| Compound | Symmetry | System | Functional | Remark | Result | experiment |
|---|---|---|---|---|---|---|
| Sc2B2S5O | C2, no. 5 | - | r2SCAN | - | atomic volume 17.4 A^3/atom | - |
| SrCa2F6 | I4/mmm, no. 139 | In dopant on a Ca site, 10% In-doped | r2SCAN | - | cell length a 3.934 Å; c-axis lattice parameter 16.78 Å; doped-site bond distance d_avg, averaged over the 8 nearest neighbours 2.431 Å; lattice volume change on a per-atom basis 0.719 % | - |
| Cd3SSeTe | P3m1, no. 156 | - | PET-MAD-S 1.6+D3(BJ) (machine-learned potential) | - | atomic volume 29.1 A^3/atom | - |
| Cu2GaAlSe4 | I-4 | neutral Se interstitial, 40-atom cell | optB88-vdW | - | calculated widest gap in the density of states around EF 0.647 eV; calculated energy gap between occupied and unoccupied states 0.647 eV | undoped CuAl0.5Ga0.5Se2 (alloy): band gap 2.21 eV (single crystal, 10 K, from A exciton series, wavelength-modulated reflectivity) |
| SnSiGeN4 | Pm, no. 6 | - | PET-MAD-S 1.6 (machine-learned potential) | - | atomic volume 12.9 A^3/atom | - |
| NiAgIn | P3m1, no. 156 | - | r2SCAN | - | E_f 0.02 eV per atom | - |
| CaZnF4 | P4/mmm, no. 123 | - | rSCAN | - | calculated band gap Eg 5.02 eV | - |
| Mg4Se3Te(010) | Cm, no. 8 | 8.6-Å-thick slab | PBEsol | - | IP 6.11 eV | - |
| HfGe2Si3N8 | Pm, no. 6 | - | PBEsol | - | cell length a 7.826 Å; lattice constant b 3.045 Å; c-axis lattice parameter 7.835 Å; mass density 5.153 g/cm^3; average nearest-neighbour interatomic distance 1.779 Å; β (conventional cell) 116.2 ° | - |
| NiCuSi | F-43m, no. 216 | - | PET-OMat-S (machine-learned potential) | - | GH 12.94 GPa; VRH-averaged elastic modulus E 37.71 GPa; C11 160.0 GPa; C12 139.8 GPa; C44 15.27 GPa; isotropic Poisson ratio (VRH) 0.457 | - |
| Hg2ZnTe3(010) | Imm2, no. 44 | 20.6-Å-thick slab | PBE+D3 | - | IP 4.93 eV | - |
| orthorhombic MnCoSi(010) | Pnma, no. 62 | 7.2-Å-thick slab | LDA | doubtful: it includes the strain energy of another functional's geometry | surface energy 3.13 J m⁻² | - |
| ε-indium monoselenide | - | 2D slab, 3L | HSE06@PBE | - | E_vac − E_CBM 4.44 eV | InSe (layered, R3m): electron affinity 4.45 eV (few layers) |
| cesium tetrabromoaluminate(001) | Pnma, no. 62 | 5.1-Å-thick slab | PBE | - | surface energy 0.03 J m⁻² | - |
| CoAgCu2Al6 | P3m1, no. 156 | Cd dopant on a Cu site (next to 3 Ag and 8 Al), on 1 of 6 sublattice sites | PBEsol | - | substitutional energy 1.76 eV | - |
| PbS | - | (001) film, about 15 Å thick, with Zn for the outermost Pb | r2SCAN | - | work function Φ 5.30 eV | - |
| MgPb(100) | Pmma, no. 51 | 16.0-Å-thick slab | PBE | doubtful: the cells may differ in a second way, such as a distortion that only some of them made, so their differences needn't come from the stated change | electronic density of states near the Fermi level (within about 0.2 eV) 0.401 states/eV per atom | - |
| HfSeTe | P3m1, no. 156 | 2D slab, 4L | LDA | doubtful | work function Φ 5.05 eV | - |
| WMoS4 | P-3m1, no. 164 | neutral S vacancy defect (site 3 of 4), 36 atoms per supercell | rVV10 | - | average outward movement of the atoms coordinating the defect site -0.009 Å; max. displacement of host atoms 0.084 Å | - |
| tetragonal tungsten disilicide(001) | I4/mmm, no. 139 | 15.7-Å-thick slab | PBEsol | - | average nearest-neighbour interatomic distance 2.569 Å; vertical distance between the film's topmost and bottommost nuclei 14.20 Å; smallest interatomic separation 2.532 Å | - |
| NbMoS4 | P-6m2, no. 187 | - | LDA | - | electronic density of states near the Fermi level (within about 0.4 eV) 0.365 states/eV per atom | - |
| ruthenium dioxide(110) | I4_1/amd, no. 141 | 5.4-Å-thick slab | PW91 | - | work function Φ 4.83 eV | RuO2 (P42/mnm): work function 5 eV |
| Sc3Ga5BAl3N12 | P31m, no. 157 | - | PBEsol | - | directionally averaged hole effective mass (harmonic mean) 0.783 mₑ; GH 68.99 GPa; VRH-averaged elastic modulus E 183.7 GPa; highest zone-center phonon frequency of the computed cell 787.5 cm⁻¹; energy relative to the composition-weighted average of ScGa2AlN4 and ScB2AlN4 in their P3m1 forms -4.904 meV per atom; isotropic Poisson ratio (VRH) 0.332 | - |
| Li3InGa | R3m, no. 160 | - | PET-OMAD-S (machine-learned potential) | - | B0 35 GPa | - |